compound & symmetry & system & theory & remark & result & measured \\
\hline
KInF3 & Fm-3m & - & r²SCAN & - & magnetic moment 0.0 μB/atom & - \\
Fe$_2$AlO$_4$ & Imma, #74 & - & r2SCAN+U & - & volume 10 Å³/atom & - \\
NaMnF$_4$ & P2$_1$/c, #14 & - & r2SCAN+U+rVV10 & the magnetic order is undecided & largest atomic moment 3.27 μB; magnetisation 0.62 T; lead of parallel spins over the best other order 0.0 meV per magnetic atom & ordered moment = 3.52 μB (for Mn, 4 K, neutron powder diffraction) \\
PtBr$_4$ & I4$_1$/a, #88 & gap: HSE06, wavelength: 589, thickness: 500 & r2SCAN+rVV10 with independent particles and HSE06's gap, at 589 nm & - & refractive index at 589 nm, if that lies below the direct gap 3.52; birefringence at 589 nm, if that lies below the direct gap 0.193 & - \\
SrFeO$_2$F & Ima2, #46 & - & r2SCAN+U & - & density 5.17 g/cm³; energy above competing phases 58 meV/atom & - \\
LuNi$_2$B$_2$ & I4/mmm, #139 & spin polarisation off & r²SCAN & - & density 9.73 g/cm³; cohesive energy 5.75 eV/atom; states at Fermi level 0.73 per eV per atom & - \\
Ra$_2$AgO$_3$ & C2/m, #12 & - & r²SCAN & - & energy to give off O2 2.64 eV per molecule; mass that the first step gives off as O2 2.6 % & - \\
MnTaO$_4$ & P$\bar{1}$, #2 & - & r2SCAN+U+rVV10 & - & density 7.58 g/cm³; energy above competing phases -13 meV/atom & - \\
Rb$_2$CuO$_2$ & I4/mmm, #139 & - & r²SCAN & - & density 3.92 g/cm³; energy above competing phases 44 meV/atom; cohesive energy 3.33 eV/atom & - \\
Sc$_2$OsTl & P4/mmm, #123 & - & r²SCAN & - & density 10.19 g/cm³; energy above competing phases -46 meV/atom; cohesive energy 5.06 eV/atom; states at Fermi level 0.31 per eV per atom & - \\
TaNiP & Pnma, #62 & - & r²SCAN & - & shear modulus 105 GPa; Young's modulus 276 GPa & - \\
PdCl$_2$ & P4$_2$/nmc, #137 & - & r2SCAN+rVV10 & - & formation energy -0.3 eV/atom & PdCl2 (phase not stated): formation enthalpy = -171.5 kJ/mol (298 K) \\